crystal; symmetry; case; expt.; theory; result
γ-TeO2; P212121; -; TeO2 (P41212): band gap = 3.58 eV (powder, 295 K, diffuse reflectance); HSE06; "computed largest energy gap near the Fermi level 4.247 eV; computed energy gap between occupied and unoccupied states 4.247 eV"
dimagnesium silicate (Mg2SiO4); I41/amd, No. 141; Nb_Mg, site fraction 1/8; undoped Mg2SiO4 (forsterite, Pnma): band gap = 7.8 eV; PBE0; "computed largest energy gap near the Fermi level 3.336 eV; computed energy gap between occupied and unoccupied states 2.311 eV; total magnetic moment per cell 2.999 Bohr magnetons; highest spin moment of any atom 2.083 Bohr magnetons"